In the lab, HoBi (Fm-3m) shows an ordered moment of 10.3 μB (tetragonally distorted rock-salt, antiferromagnetic, single crystal, for Ho, single-crystal neutron diffraction refinement). rev-vdW-DF2+U predicts that rock-salt holmium bismuthide has a DOS within ~0.2 eV of EF of 1.519 states/eV per atom, a Fermi-surface average of vF of 1.453 10⁵ m/s, a spin polarization around the Fermi energy of -78.20 % and a largest single-site spin moment (m_max) of 3.719 μB.